{"compound": "Pt4Cu", "space_group": "I4/m, tetragonal", "method": "DFT-PBEsol", "density of states within about 0.2 eV of the Fermi level [states/eV per atom]": 1.264}
{"compound": "Ti5WGe2Si2", "space_group": "Cmmm", "system": "(100) surface, 7.1 Å film", "method": "hybrid DFT (HSE06)", "remark": "doubtful: it includes the strain energy of another functional's geometry", "surface energy [J/m2]": 1.96}
{"compound": "Sc3ZnO", "space_group": "Pm-3m", "system": "neutral Sc-on-Zn antisite, 40-atom cell", "method": "DFT (r2SCAN)", "mean outward shift of the defect site's first shell of neighbours [Å]": 0.032, "largest shift of a host atom [Å]": 0.035}
{"compound": "Hf2RuSi2", "space_group": "C2/m, monoclinic", "system": "Mn on the Ru site (MnRu), 1/6 substitution", "method": "DFT (r2SCAN)", "density of states within about 0.4 eV of the Fermi level [states/eV per atom]": 0.448}
{"compound": "In5AlN4As2", "space_group": "P3m1, trigonal", "system": "Cd on the In site (CdIn) (site 1 of 5), 1/15 substitution", "method": "HISS", "density of states within about 0.4 eV of the Fermi level [states/eV per atom]": 0.105}
{"compound": "Na2Cu2CrTe4", "space_group": "C2/m", "system": "(010) surface, 7.9 Å film", "method": "DFT-PBEsol", "density of states within about 0.2 eV of the Fermi level [states/eV per atom]": 0.310, "spin polarisation near the Fermi level [%]": 57.23, "largest spin moment on one atom [μB]": 3.031}
{"compound": "GaAl5Sb6", "space_group": "R3, rhombohedral", "system": "neutral Al-site vacancy (VAl) (site 1 of 3), 48-atom supercell, elemental reference states", "method": "r²SCAN+D3(BJ)+SOC", "remark": "doubtful: it includes the strain energy of another functional's geometry", "formation energy [eV]": 2.98}
{"compound": "KNaMg2Bi2", "space_group": "P4mm, tetragonal", "system": "neutral Mg-site vacancy (VMg), 24-atom supercell, elemental reference states", "method": "MS0", "remark": "doubtful: it includes the strain energy of another functional's geometry", "formation energy [eV]": 2.03}
{"compound": "NiPS", "space_group": "Pca2_1, orthorhombic", "system": "neutral S-site vacancy (VS), 24 atoms/cell", "method": "rMS-RPBEl", "density of states within about 0.4 eV of the Fermi level [states/eV per atom]": 0.532}
{"compound": "Ta8Ni", "space_group": "I4/mmm, tetragonal", "system": "(110) surface, thickness t = 13.5 Å", "method": "optB88-vdW", "remark": "doubtful: it includes the strain energy of another functional's geometry", "surface energy [J/m2]": 2.81}
{"compound": "beta-Si3N4", "system": "Nb on the Si site (NbSi), with 16.7% niobium", "method": "r²SCAN+rVV10", "remark": "doubtful", "net spin moment of the cell [μB]": 0.250}
{"compound": "Rb2AgNbS4", "space_group": "Fddd, orthorhombic", "system": "(100) surface, thickness t = 5.8 Å", "method": "DFT (r2SCAN)", "surface energy [J/m2]": 0.95}
{"compound": "inverse Heusler Mn2CoGa", "space_group": "F-43m, cubic", "system": "(110) surface, thickness t = 6.0 Å", "method": "N12", "remark": "doubtful", "net magnetic moment [μB/atom]": 1.08}
{"compound": "Au2SnBi2", "space_group": "P2_1/m, monoclinic", "system": "(010) surface, thickness t = 8.6 Å", "method": "DFT (r2SCAN)", "mean distance to the nearest neighbour [Å]": 2.785, "distance between the film's outermost nuclei [Å]": 6.855, "shortest distance between two atoms [Å]": 2.702}
{"compound": "MgY2O4", "space_group": "Imma, orthorhombic", "system": "neutral Mg-site vacancy (VMg), 28 atoms/cell", "method": "hybrid DFT (HSE06)", "net spin moment of the cell [μB]": 2, "largest spin moment on one atom [μB]": 0.429}
{"compound": "Y2RuF2", "space_group": "I4/mmm", "system": "(101) surface, 13.5 Å film", "method": "DFT (r2SCAN)", "surface energy [J/m2]": 1.26}
{"compound": "AgCu3Zn4", "space_group": "P4/mmm", "method": "DFT (LDA)", "density of states within about 0.4 eV of the Fermi level [states/eV per atom]": 0.246}
{"compound": "MgInAl", "space_group": "P4/nmm, tetragonal", "system": "(100) surface, thickness t = 7.7 Å", "method": "DFT (LDA)", "work function [eV]": 3.95}
{"compound": "Zr2Ir3PtSi4", "space_group": "P-4m2, tetragonal", "system": "neutral Zr-on-Ir antisite defect (ZrIr) (4-fold site), 40-atom supercell, elemental reference states", "method": "DFT-PBEsol", "formation energy [eV]": 1.36}
{"compound": "Ir2CoZn", "space_group": "I-4m2", "system": "(100) surface, 5.5 Å film", "method": "HSE12s", "calculated band gap [eV]": 0.00}
{"compound": "HfTiPtS6", "space_group": "P3m1, trigonal", "system": "As on the S site (AsS) (site 6 of 6), 1/24 substitution", "method": "vdW-DF-cx", "remark": "doubtful: the moment doesn't fit the electron count, so bands are partly filled on this k-mesh", "net spin moment of the cell [μB]": 0.683, "largest spin moment on one atom [μB]": 0.178}
{"compound": "AuAl", "space_group": "Pnma, orthorhombic", "system": "(100) surface, thickness t = 6.2 Å", "method": "v2-sregTM", "work function [eV]": 4.39}
{"compound": "MoPAs", "space_group": "Cmc2_1, orthorhombic", "system": "(010) surface, thickness t = 17.2 Å", "method": "DFT-PBEsol", "surface energy [J/m2]": 1.25}
{"compound": "Sb2SSe2", "space_group": "R3m, rhombohedral", "method": "HSE06+D3", "calculated band gap [eV]": 0.80, "experiment": "Sb2SSe2 (alloy, Pnma): band gap 1.25 eV (nanostructure, optical absorption)"}